{"compound": "AsIn₃S₃", "space_group": "Cm, No. 8", "system": "[001] axis strained uniaxially by +3%", "method": "RS-DDH", "calculated VBM–CBM gap [eV]": 1.08}
{"compound": "Ca₂O₄Pt", "space_group": "Cmmm, No. 65", "method": "r²SCAN", "enthalpy of formation [eV per atom]": -2.21}
{"compound": "cubic boron monoarsenide", "system": "[001] axis strained uniaxially by +1.5%", "expt.": "unstrained BAs (F-43m): volume = 13.63 Å³/atom (diffraction)", "method": "HSE", "atomic volume [Å³/atom]": 13.7}
{"compound": "SiV", "space_group": "P2₁3, No. 198", "method": "MGGAC", "mean density of states in a window of roughly ±0.2 eV centred on EF [states/eV per atom]": 0.419}
{"compound": "Au₄Ba₂LiMgZn₄", "space_group": "C2/m, No. 12", "method": "vdW-DF3-opt1", "calculated VBM–CBM gap [eV]": 0.00}
{"compound": "GeMg₆O₈", "space_group": "Fm3̄m, No. 225", "system": "P = 3 GPa", "method": "PET-OMat-S (machine-learned potential)", "lattice thermal conductivity (κxx + κyy + κzz)/3 at 300 K [W/m-K]": 13.89, "directionally averaged lattice thermal conductivity at 300 K without isotope scattering [W/m-K]": 14.29}
{"compound": "Ti6PtIn", "space_group": "Pm-3", "method": "PET-MAD-S 1.6 (machine-learned potential)", "polycrystalline longitudinal sound velocity [km s⁻¹]": 5.148, "transverse elastic wave velocity in the polycrystal [km s⁻¹]": 2.666, "θD from the mean sound velocity [K]": 347.1}
{"compound": "CsPSSe₂", "space_group": "Immm, No. 71", "system": "[100] axis strained uniaxially by +1.6%", "method": "r²SCAN", "remark": "without LO-TO splitting", "ω_max(Γ) [cm⁻¹]": 517}
{"compound": "Ba₂CaCdSe₄", "space_group": "P2/m, No. 10", "method": "SevenNet-l3i5 (machine-learned potential)", "softest optical mode frequency at q = 0 (negative if unstable) [cm⁻¹]": 33.09}
{"compound": "Cl₂INa", "space_group": "C2/c, No. 15", "system": "(001)-plane biaxial strain: +2%", "method": "MS-B86bl", "atomic volume [Å³/atom]": 36.3}
{"compound": "AlBTi₃", "space_group": "Pm3̄m, No. 221", "method": "GGA-PBEsol", "remark": "without LO-TO splitting", "ω_max(Γ) [cm⁻¹]": 721}
{"compound": "Cu₂MgSnTe₄", "space_group": "I4̄2m, No. 121", "method": "r²SCAN+rVV10", "enthalpy of formation [eV per atom]": -0.36}
{"compound": "GaIn₂P₂Sb", "space_group": "P3m1, No. 156", "method": "PET-OMat-S (machine-learned potential)", "softest optical mode frequency at q = 0 (negative if unstable) [cm⁻¹]": 39.46}
{"compound": "Co₄GeIn₃", "space_group": "Pmmm, No. 47", "method": "rVV10", "remark": "doubtful: it includes the strain energy of another functional's geometry", "enthalpy of formation [eV per atom]": 0.15}
{"compound": "BeCl₄Cu₂", "space_group": "I4̄2m, No. 121", "method": "GFN1-xTB (tight binding)", "electron effective mass m* [mₑ]": 0.39}
{"compound": "Cd₂HgMg₂Te₅", "space_group": "Imm2, No. 44", "system": "(100)-plane biaxial strain: +0.8%", "method": "r²SCAN", "elastic strain energy [meV atom⁻¹]": 0.887, "average of the two in-plane principal stresses (tension taken as positive) [GPa]": 0.508}